- SiPN3 in P21: r2SCAN (remark: without LO-TO splitting) highest-frequency Γ mode without LO–TO splitting 1333 cm-1
- LiTaTeO6 in No. 146: r2SCAN (remark: without LO-TO splitting) highest-frequency Γ mode without LO–TO splitting 914 cm-1
- Tl2HgSiSe4 in No. 121: r2SCAN+rVV10 (remark: without LO-TO splitting) highest-frequency Γ mode without LO–TO splitting 395 cm-1
- RbNdTe4 in No. 125: r2SCAN+rVV10 (remark: without LO-TO splitting) highest-frequency Γ mode without LO–TO splitting 180 cm-1
- Y2O2(CN2) in No. 164: r2SCAN (remark: without LO-TO splitting) highest-frequency Γ mode without LO–TO splitting 2135 cm-1
- La3CuSiSe7 in P63: r2SCAN+rVV10 (remark: without LO-TO splitting) highest-frequency Γ mode without LO–TO splitting 444 cm-1
- Bi2Sn2Se5 in P-3m1: r2SCAN+rVV10 (remark: without LO-TO splitting) highest-frequency Γ mode without LO–TO splitting 176 cm-1
- Li2HfF6 in No. 162: r2SCAN (remark: without LO-TO splitting) highest-frequency Γ mode without LO–TO splitting 591 cm-1
- Co3FeS4 in No. 215: r2SCAN+U (remark: without LO-TO splitting) highest-frequency Γ mode without LO–TO splitting 364 cm-1
- HoCrTeO6 in P-31c: r2SCAN+U (remark: without LO-TO splitting) highest-frequency Γ mode without LO–TO splitting 747 cm-1
- NaCdAlF6 in No. 62: r2SCAN (remark: without LO-TO splitting) highest-frequency Γ mode without LO–TO splitting 700 cm-1
- TiCoGe in No. 189: r2SCAN (remark: has imaginary modes; without LO-TO splitting) highest-frequency Γ mode without LO–TO splitting 310 cm-1
- xieite (FeCr2O4): r2SCAN+U (remark: has imaginary modes; without LO-TO splitting) highest-frequency Γ mode without LO–TO splitting 660 cm-1; vs observed: FeCr2O4 (Fd-3m): highest zone-centre phonon 674 cm⁻¹ (single crystal, Raman)
- C40 TaSi2: r2SCAN (remark: without LO-TO splitting) highest-frequency Γ mode without LO–TO splitting 412 cm-1
- Zr6Rh7Al16 in No. 225: r2SCAN (remark: has imaginary modes; without LO-TO splitting) highest-frequency Γ mode without LO–TO splitting 385 cm-1
- SrCuScSe3 in Cmcm: r2SCAN (remark: without LO-TO splitting) highest-frequency Γ mode without LO–TO splitting 251 cm-1
- Ba2CrTaO6 in No. 225: r2SCAN+U (remark: without LO-TO splitting) highest-frequency Γ mode without LO–TO splitting 793 cm-1
- ScZn2 in No. 194: r2SCAN (remark: without LO-TO splitting) highest-frequency Γ mode without LO–TO splitting 256 cm-1
- PtO2 in P63mc: r2SCAN+rVV10 (remark: without LO-TO splitting) highest-frequency Γ mode without LO–TO splitting 606 cm-1; vs observed: PtO2 (α, P-3m1): highest zone-centre phonon 560 cm⁻¹ (Eg, highest of Raman-active modes only, Raman scattering)
- alpha′-AlH3: r2SCAN (remark: without LO-TO splitting) highest-frequency Γ mode without LO–TO splitting 2061 cm-1
- HfCuGe2 in No. 129: r2SCAN (remark: without LO-TO splitting) highest-frequency Γ mode without LO–TO splitting 239 cm-1
- Ba2GaHP4O14 in No. 2: r2SCAN (remark: has imaginary modes; without LO-TO splitting) highest-frequency Γ mode without LO–TO splitting 1442 cm-1
- nitratine (NaNO3): r2SCAN (remark: without LO-TO splitting) highest-frequency Γ mode without LO–TO splitting 1409 cm-1; vs observed: NaNO3 (R-3c): highest zone-centre phonon 1384 cm⁻¹ (powder, film, micro-Raman)
- Sr5Ca3Te8 in No. 166: r2SCAN+rVV10 (remark: without LO-TO splitting) highest-frequency Γ mode without LO–TO splitting 193 cm-1
- Mg3NiO4 in No. 221: PBEsol+U (remark: without LO-TO splitting) highest-frequency Γ mode without LO–TO splitting 521 cm-1
- NiV(PO4)2 in No. 11: r2SCAN+U (remark: without LO-TO splitting) highest-frequency Γ mode without LO–TO splitting 1258 cm-1
- Rb2NiO2 in No. 139: r2SCAN+U (remark: without LO-TO splitting) highest-frequency Γ mode without LO–TO splitting 834 cm-1
- CaCu2O3 in No. 59: PBEsol+U (remark: without LO-TO splitting) highest-frequency Γ mode without LO–TO splitting 620 cm-1
- PbIBr in No. 62: r2SCAN+rVV10 (remark: without LO-TO splitting) highest-frequency Γ mode without LO–TO splitting 135 cm-1
- Ca3SiO4Cl2 in P21/c: r2SCAN (remark: without LO-TO splitting) highest-frequency Γ mode without LO–TO splitting 985 cm-1
- Zn2Mn(PO4)2 in No. 14: r2SCAN+U (remark: without LO-TO splitting) highest-frequency Γ mode without LO–TO splitting 1119 cm-1
- α-TiNBr: r2SCAN+rVV10 (remark: without LO-TO splitting) highest-frequency Γ mode without LO–TO splitting 660 cm-1